First-principles data

Mg3BN3 (space group P63/mmc) by hybrid DFT (HSE06) => V/N 12 Å³/atom [measured: volume = 12.46 Å³/atom (diffraction)]
BaMn2P2 (space group I4/mmm, tetragonal) by HSE06, on the structure from r²SCAN => high-frequency relative permittivity 9.81
MgSnO2(OH)2 (space group C2/m, monoclinic) by the RPA on parting layers (on PBEsol's orbitals, with r²SCAN+rVV10's spacing and relaxation) => exfoliation energy per unit area at the RPA level 51.3 meV Å⁻²
CaLu2O4(130) slab (space group Cmcm, orthorhombic) by DFT (r2SCAN) => E_vac − E_VBM 4.3 eV
Na4Mn11O24 (space group P1, triclinic) by r²SCAN+U => bulk modulus 73 GPa
La2Si3(015) slab (space group Imm2, orthorhombic) by DFT (r2SCAN) => E_surf 0.8 J m-2
wurtz-stannite CZSiS(010) slab, slab: large by the study of adsorption in HSE06+D4 (starting from r²SCAN's structures) => energy of adsorption of CO from the D4-corrected HSE06 hybrid functional -0.71 eV
LaY2Al5O12 (space group I41/acd, tetragonal) by DFT (r2SCAN) => bulk modulus 181 GPa
TlTc2O8 (space group P-1, triclinic) by r²SCAN+rVV10 => total magnetic moment per atom 0.0 μ_B/atom
V8S7 (space group Pm, monoclinic) by DFT (r2SCAN) => bulk modulus 89 GPa
InSnI4 (space group P1), compare: mixture by DFT-LDA => volume in the local-density approximation 40.43 Å³/atom, formation energy in the local density approximation -0.398 eV per atom
KSc24Te27 (space group P-62m, hexagonal) by r²SCAN+rVV10, for its lowest face => surface energy γ 0.20 J m-2, work function 2.57 eV
AlZr3Ti5WO20 (space group P1, triclinic) by DFT (r2SCAN) => bulk modulus 189 GPa
KTa2S4 (space group Pmmn, orthorhombic) by DFT (r2SCAN) => ρ 5.57 g/cm3, energy relative to the most stable decomposition products -22 meV per atom, cohesive energy (E_coh) 5.51 eV per atom, D(EF) 0.33 per eV per atom
YAgZnAs2(11-20) slab (space group P3m1, trigonal), slab: large by the study of adsorption in HSE06 (starting from r²SCAN's structures) => HSE06 adsorption energy of CO -0.46 eV
Cu15Al16RhTe16S16 (space group P1) by B3LYP => heat of formation -0.8 eV per atom
CoNi3Pt2 (space group Pm) by DFT (r2SCAN) => total magnetic moment per atom 0.8 μ_B/atom
lead metaborate (space group Pbcn, orthorhombic), neutral V_{O} by DFT (r2SCAN) => net magnetic moment of the vacancy supercell relative to the pristine supercell 0.00 Bohr magnetons
Li2Mg2O3 (space group R-3m) by DFT (r2SCAN) => heat of formation -2.5 eV per atom
K2Ba6Ge4Te5(001) slab (space group C2, monoclinic) by r²SCAN+rVV10 => E_surf 0.4 J m-2
YBiO4 (space group P2/c, monoclinic) by DFT (r2SCAN) => theoretical minimum vertical gap between the valence and conduction bands 1.25 eV, theoretical band gap including spin-orbit coupling 1.21 eV
Mo2Pt (space group P21/m, monoclinic) by DFT (r2SCAN) => heat of formation -0.1 eV per atom
MgZnSiO4 (space group R-3, rhombohedral) by hybrid DFT (HSE06) => theoretical electronic band gap 5.4 eV
Pt5CuGe3 (space group I-4m2, tetragonal) by DFT (r2SCAN) => V/N 16 Å³/atom